DFT results

With PBE, we obtain for Hf2ZrTiO8 (C2/m) (-0.75% (001) biaxial strain) a calculated VBM–CBM gap of 2.50 eV.

With r2SCAN, we obtain for WMoSe2Te2 (P3m1) (+0.75% [11-20] uniaxial strain) a calculated VBM–CBM gap of 0.63 eV.

With PBEsol, we obtain for YAlN2 (P-6m2) a calculated VBM–CBM gap of 0.41 eV.

Calculations on a freestanding sheet of germanium(II) sulfide (GeS) (both in-plane lattice constants changed by -2%) with HSE06@PBE yield a calculated VBM–CBM gap of 1.99 eV.

Calculations on WSeS (Cm) with vdW-DF-C09 yield a calculated VBM–CBM gap of 0.91 eV. Measurements on WSeS (P3m1) find an optical gap of 1.84 eV (film, 1 layer, photoluminescence band centre).

With HSE06@PBE, we obtain for Cs2Pb2Cl3I3 (Pmm2) (at 1.5 GPa) a calculated VBM–CBM gap of 2.25 eV.

Calculations on rock-salt BaTe (Fm-3m) (-4.5% uniaxial strain along [111]) with GW (G₀W₀@PBE) yield a calculated VBM–CBM gap of 2.35 eV.

Calculations on SiO2 (P6222) (+1.5% biaxial strain in the (0001) plane) with mBJ yield a calculated VBM–CBM gap of 8.31 eV. As measured, unstrained SiO2 (amorphous, fused silica) has a band gap of 8.9 eV.

Calculations on Y2CoAgBi2 (R3m) (+2% (0001) biaxial strain) with PBEsol yield a calculated VBM–CBM gap of 0.20 eV.

With HSE06@PBE, we obtain for CsCl-type caesium iodide a calculated VBM–CBM gap of 4.56 eV. As measured, CsI (Pm-3m) has a band gap of 6.2 eV.

Calculations on Zn2GeSiN4 (Pc) (+2.25% biaxial strain in the (001) plane, other dimensions held) with PBEsol yield a calculated VBM–CBM gap of 2.31 eV.

Calculations on a sheet of InGaSSe (+1.2% uniaxial strain in its plane, at right angles to a shortest lattice vector) with revPBE yield a calculated VBM–CBM gap of 1.38 eV.